When ordered InGa0.5Al0.5Se3 (#146) is calculated with DFT-PBE, the calculated E_g is 0.0 eV.

When Ba2ZrTiO6 (Amm2) is calculated with DFT-HSE06, the calculated E_g is 4.3 eV. As measured, Ba2ZrTiO6 (alloy, Pm-3m) has a band gap of 3.3 eV (diffuse reflectance).

When a 2D form of BiSbSe3 is calculated with HSE06@PBE, the calculated E_g is 1.0 eV.

We ran DFT-HSE06 on HfNiSi (#216) and found that its calculated E_g is 0.9 eV.

We ran PBE+D3(BJ) on WSTe (#187) (biaxially strained by -1.2% in the (0001) plane) (remark: doubtful: the gap is so narrow that the bands may be crossed or inverted) and found that its calculated E_g is 0.0 eV.

When NaBiO3 (#161) (starting from the R3c structure) is calculated with GW (G0W0 from PBEsol), the calculated E_g is 1.2 eV. Experiment gives NaBiO3 (R-3) a band gap of 2.53 eV.

When Al4PN3 (#215) is calculated with DFT-HSE06 (remark: doubtful: the step to a band edge, which was taken from another method's bands, may not hold here), the calculated E_g is 0.5 eV.

We ran DFT-r2SCAN on Zr2SiN3 (#164) and found that its calculated E_g is 0.0 eV.

When cubic SrTiO3 (#221) (biaxially strained by +2% in the (111) plane) is calculated with GW (G0W0 from LDA), the calculated E_g is 3.1 eV. As measured, unstrained SrTiO3 (Pm-3m) has a band gap of 3.2 eV (powder, photoelectrochemical photocurrent spectrum).

We ran rVV10 on Na6SbBi (#187) and found that its calculated E_g is 0.0 eV.

When CdHgAsI (#160) (biaxially strained by -3% in the (0001) plane) is calculated with DFT-PBEsol, the calculated E_g is 0.0 eV.

We ran DFT-HSE06 on a 2D form of ordered SiAs0.5P0.5 (in-plane strain: +2%, biaxial) and found that its calculated E_g is 2.4 eV.